Simulation summary

Calculations on C6H14N4O6 [P21/c] (+1.5% biaxial strain in the (100) plane) with rVV10 yield a volume of 9 Å³/atom. Experiment gives unstrained C6H14N4O6 (P21/c) a volume of 9.17 Å³/atom (100 K, diffraction).
With DFT-PBEsol, we obtain for FeCo4Zn2Sn [P4/mmm] a lowest optical phonon at the zone centre (negative if imaginary) of 96.10 cm⁻¹.
With vdW-DF-C09, we obtain for Cd2 Pd3 Sc1 [P4/mmm] an energy of formation of -0.7 eV/atom.
Calculations on fluorite TiO2 [Fm-3m] with DFT-r2SCAN yield a bulk modulus of 275 GPa. As measured, TiO2 (rutile, P42/mnm) has a bulk modulus of 215.5 GPa (adiabatic, ultrasonic).
With PET-OMat-S (machine-learned potential), we obtain for Al1 Ba1 Br6 [Fm$\bar{3}$m] a volume of 47 Å³/atom.
With DFT-r2SCAN, we obtain for Heusler TiRu2Ga [Fm-3m] an elastic constant C44 of 111.5 GPa, a Poisson's ratio (Hill average) of 0.312, a longitudinal speed of sound in a polycrystal of 6.197 km/s, a transverse speed of sound in a polycrystal of 3.242 km/s and an elastic Debye temperature of 448.4 K.
Calculations on NbIr2Co [P4/mmm] with RPA@r2SCAN (remark: doubtful: it includes the strain energy of another functional's geometry) yield an energy of formation of -0.5 eV/atom.
Calculations on Cd1 Pb1 S1 Te1 [R3m] with TASK yield a theoretical smallest direct gap of 1.317 eV.
With DFT-PBEsol, we obtain for URhSn [P-62m] a volume of 20 Å³/atom.
Calculations on C$_{10}$H$_{8}$As$_{3}$O$_{6}$Ta [C2] with rVV10 (remark: doubtful) yield a hole mass (harmonic mean over directions) of 5.938 m_e.
Calculations on Cu1 Sb1 Se1 [Pmn2$_{1}$] with MACE-MPA-0 (machine-learned potential) yield an energy of formation of -0.1 eV/atom.
With DFT-r2SCAN, we obtain for As1 B3 Ga1 N3 [P3m1] a volume of 9 Å³/atom.
Calculations on K1 Na1 Nb2 Se6 [Cmm2] with MACE-MPA-0 (machine-learned potential) (remark: without LO-TO splitting) yield a top optical phonon of 285 cm-1.
Calculations on Al1 Cd3 Pt4 [I4/mmm] with MACE-MPA-0 (machine-learned potential) yield a shear modulus (Hill average) of 49.65 GPa, a Young's modulus (Hill average) of 134.1 GPa, an elastic constant C11 of 200.7 GPa, an elastic constant C12 of 109.2 GPa, an elastic constant C13 of 130.6 GPa and an elastic constant C33 of 203.4 GPa.
Calculations on La2Si2O7 [Fd-3m] with optPBE-vdW (remark: doubtful) yield a hole mass (harmonic mean over directions) of 0.836 m_e.
Calculations on CaPS3 [R-3] (+4.5% uniaxial strain along [1-100], other dimensions held) with HSE06+D3 yield a mean distance to the nearest neighbour of 2.191 Å, a shortest distance from Ca to its first shell of neighbours of 2.850 Å and a longest distance from Ca to its first shell of neighbours of 2.958 Å.
With DFT-PBEsol, we obtain for Al3 Cd3 Ir2 Rh4 [Pmmm] an elastic Debye temperature of 376.5 K.
With r2SCAN-L, we obtain for alpha-Al$_{4}$SiC$_{4}$ (pressurized to 3 GPa) a volume of 11 Å³/atom. Experimentally, Al4SiC4 (P63mc) at ambient pressure has a volume of 11.20 Å³/atom (298 K, diffraction).
Calculations on Mo1 Ru2 Ti1 [P4/mmm] (under biaxial strain of +0.8% in the (100) plane) with DFT (LDA) yield a mean Fermi velocity of 4.187 10⁵ m/s.
With DFT (LDA), we obtain for Al3 Pu1 [Pm$\bar{3}$m] (under biaxial strain of +3% in the (001) plane) (remark: doubtful: the result may have an error that comes from the set-up or the analysis) a largest spin moment on one atom of 4.790 μB.
With DFT-r2SCAN, we obtain for Ba3 Cu4 Sb4 [C2/m] (pressurized to 8 GPa) a volume of 24 Å³/atom.
Calculations on Zr2Pt3S5Se5 [P3m1] with HSE06+D3 yield a theoretical smallest direct gap of 1.394 eV.
Calculations on C1 Fe2 Ru1 Zn1 [P4/mmm] (pressurized to 15 GPa) with DFT-r2SCAN yield a volume of 11 Å³/atom.
With DFT-HSE06, we obtain for ZrTiSe2Te2 [P-3m1] (remark: doubtful: it includes the strain energy of another functional's geometry) an energy of formation of -1.2 eV/atom.